PBE+U predicts that monoclinic MnAs2PO9 [C2/c, monoclinic] has a largest single-site spin moment (m_max) of 3.840 μB.

r²SCAN gives monoclinic FeOsO4 [C2/m, monoclinic] a largest single-site spin moment (m_max) of 3.960 μB.

WC predicts that tetragonal LiCaSb [P4/nmm, tetragonal] (+3% biaxial strain in the (001) plane, other dimensions held) (remark: without LO-TO splitting) has an ω_max(Γ) of 363 cm⁻¹.

In the lab, GaN (P63mc) shows a band gap of 3.4 eV (wurtzite, optical). GW (G0W0@PBE) predicts that α-GaN has a calculated lowest direct band-gap energy E_dir of 2.800 eV.

r²SCAN predicts that orthorhombic ZrTiSi2 [Pmn21, orthorhombic] has a maximum first-shell bond length around titanium of 2.771 Å.

GGA-PBE predicts that monoclinic Ir2PtCuAl4 [Pm, monoclinic] (+2% uniaxial strain along [100]) has a volume per atom of 14.5 Å³ per atom.

Experimentally, unstrained SiO2 (C2221) has a volume of 15.08 Å³/atom (diffraction). GGA-PBE gives orthorhombic tridymite (SiO2) [C2221, orthorhombic] (+1.5% uniaxial strain along [010]) a volume per atom of 15.6 Å³ per atom.

GGA-PBEsol gives tetragonal FePdCo2 [I4/mmm, tetragonal] a N(E) within ~0.2 eV of EF of 0.951 states/eV per atom, a mean magnitude of the group velocity on the Fermi surface of 3.271 10⁵ m/s, a near-EF spin polarization of -69.99 % and a largest single-site spin moment (m_max) of 2.769 μB.

PET-OMat-S (machine-learned potential) predicts that hexagonal HfNbN2 [P-6m2, hexagonal] has an E_f of -1.42 eV per atom.

optB88-vdW predicts that Cd2SSe [R-3m] has a volume per atom of 22.1 Å³ per atom.

PW91 predicts that Ir2PtNiSi4 [Pm] (+2.4% biaxial strain in the (100) plane) has a calculated energy band gap of 0.00 eV.

PBE+U gives orthorhombic CdZnF4 [Cmmm, orthorhombic] a volume per atom of 14.0 Å³ per atom.